NbCrPt5 intermetallic (C2/m, #12); r2SCAN; net magnetic moment μ: 0.00 μB per atom
ordered Ge0.5Si0.5H (P213, #198), start: HSE06; GW (G0W0 from HSE06); calculated VBM–CBM gap: 4.36 eV
Ac2 I3 N1 (Pbcn, #60); DD-RSH-CAM with spin-orbit coupling; calculated bandgap difference (lowest direct − fundamental, DD-RSH-CAM): 0.00 eV
N2 O3 Ti4 (C2, #5); r2SCAN; V/N: 10.1 Å3/atom
copper nickel oxide (Cu2NiO3) (P-1, #2); r2SCAN+U; volumetric mass density: 6.51 g/cm³; signed distance to the hull of all other phases (positive above): 37 meV per atom
Cu3AlAs2 (Cm), no spin; r2SCAN+rVV10; volumetric mass density: 6.00 g/cm³; cohesive energy per atom: 3.89 eV/atom; electronic density of states at the Fermi level N(EF): 0.168 per eV per atom
Ba1 O6 Si2 V1 (I4/m, #87); r2SCAN+U; shear elastic modulus: 22 GPa; tensile modulus: 59 GPa
In6B (C2/m); r2SCAN; V/N: 24.0 Å3/atom
LiAgF4 (C2/c), (21-1) surface; r2SCAN; surface energy σ: 0.35 J m⁻²
gallium niobium nitride (GaNb3N6) (Pnma, #62); r2SCAN; net magnetic moment μ: 0.00 μB per atom
scandium vanadium tungsten oxide (ScVWO7) (Cm, #8); r2SCAN+rVV10; formation energy from the elements: -2.78 eV/atom
titanium sulfide (Ti11S2) (C2/m, #12); r2SCAN; formation energy from the elements: -0.52 eV/atom
V2SiO4 (Fd-3m); HSE06; calculated VBM–CBM gap: 3.08 eV
dysprosium vanadate (P4/nbm, #125); r2SCAN; volumetric mass density: 6.60 g/cm³; signed distance to the hull of all other phases (positive above): 77 meV per atom
rhombohedral iron trifluoride; HSE06; V/N: 13.9 Å3/atom [expt.: volume 12.98 Å³/atom (diffraction)]
gallium bismuth phosphide (Ga5BiP4) (P1, #1); r2SCAN+rVV10; formation energy from the elements: -0.38 eV/atom